First-principles data

* AsCuPbS3 (space group Pmn21): r²SCAN-L a 7.632 Å, b 8.150 Å, lattice parameter c 8.960 Å [measured: a = 7.636, b = 8.081, c = 8.747 Å (diffraction, on the paper's own axes)]
* inverse Heusler CoFe2Si (space group F-43m): optB88-vdW a 5.601 Å [measured: a = 5.64 Å (polycrystal, 295 K, powder X-ray diffraction)]